Calculated properties

Compound, Symmetry, Case, experiment, Functional, Result
Sn₃PO₄F₃, "R3, rhombohedral", -, "optical gap = 4.31 eV (at room temperature, by diffuse reflectance, on a powder)", r2SCAN+rVV10, theoretical Eg (direct) 4.135 eV
tantalum(II) oxide, "R3̄m, rhombohedral", lattice parameters set to VO values, -, DFT-r2SCAN, density of states N(E) averaged over approximately EF ± 0.2 eV 0.328 states/eV per atom; average electron speed at the Fermi level 10.02 10⁵ m/s
MoReS₃Se, "P3m1, trigonal", -, -, r2SCAN+rVV10, theoretical band-gap energy 0.00 eV
YSc2InN4, P4mm, "+2.25% biaxial strain in the (001) plane, other dimensions held", -, PBE0, theoretical band-gap energy 2.22 eV
Cu₂HgGeS₂Te₂, "Fmm2, orthorhombic", +1.6% (010) biaxial strain, -, r2SCAN+SOC, volume per atom 24.6 A^3/atom
Rb₂TeS₂, "Cmc2₁, orthorhombic", -, -, HISS, theoretical Eg (direct) 2.440 eV
Ti₆In₂O, "P3̄m1, trigonal", -, -, r2SCAN+D3(BJ), density of states N(E) averaged over approximately EF ± 0.2 eV 0.899 states/eV per atom
ordered Si₀.₅Ge₀.₅, "Pmna, orthorhombic", -, -, DFT-HSE06, volume per atom 21.4 A^3/atom